Compound; Space group; Case; measured; Theory; Remark; Result
YSc3Cu4Si4; C2/m; -; -; GGA-PBEsol; doubtful: the cell and its end members may not have kept one structure; energy of mixing from YCuSi and ScCuSi in the P63/mmc structure 8.569 meV/atom
TiNbSe4; P2/m, No. 10; -; -; rVV10; -; density of states within about 0.2 eV of the Fermi level 0.541 states/eV per atom
ScNbO4; C2/m, No. 12; -; -; r2SCAN+D3(BJ)-ATM; doubtful; hole mass (harmonic mean over directions) 5.633 m_e
BaCaZn2Ge2; P-3m1; -; -; M06-SX; -; theoretical band gap 0.00 eV
BaCdCuAs2; I-4m2, No. 119; -; -; PET-OMAD-S (machine-learned potential); -; formation energy -0.49 eV/atom
HfZrRh2As2; P-4m2; -; -; revPBE0; -; theoretical band gap 2.14 eV
Sr2TaNO3; Cmcm, No. 63; -; -; GGA-PBEsol; doubtful: two programs disagree under PBEsol; static dielectric constant 98.4
Ba2VO4; I4/mmm, No. 139; +2% isotropic strain within the (100) plane; -; PBEsol+SOC; -; "density of states within about 0.2 eV of the Fermi level 0.556 states/eV per atom; largest spin moment on one atom 0.713 μB; largest orbital moment on one atom, in size 0.044 μB"
TaNb2Sb3; Imm2; -; -; rev-vdW-DF2; doubtful: it includes the strain energy of another functional's geometry; formation energy -0.09 eV/atom
Cu2MnSiSe4; I-42m, No. 121; +0.8% isotropic strain within the (001) plane; -; DFT-LDA; -; net magnetic moment 0.62 μB/atom
BaCaGa4O8; Imm2; at 5 GPa; -; GGA-PBEsol; -; static dielectric constant 11.0
NiCuGa; Amm2, No. 38; -; -; OFR2; -; formation energy -0.16 eV/atom
Rb2AgAsF6; Fm-3m; -; -; DD-r2SCANH; -; theoretical band gap 5.61 eV
NiP; Cmcm, No. 63; -; NiP (Pbca): volume 12.72 Å³/atom (diffraction); SevenNet-l3i5 (machine-learned potential); doubtful: it relaxed to a cell whose proportions differ from the given one's by over 8%; volume 12.2 Å³/atom
KCdIrH6; F-43m; -; -; PET-MAD-S 1.6 (machine-learned potential); -; formation energy -0.17 eV/atom
Ag2FePbS4; Fmm2, No. 42; -; -; HSE; -; theoretical band gap 0.00 eV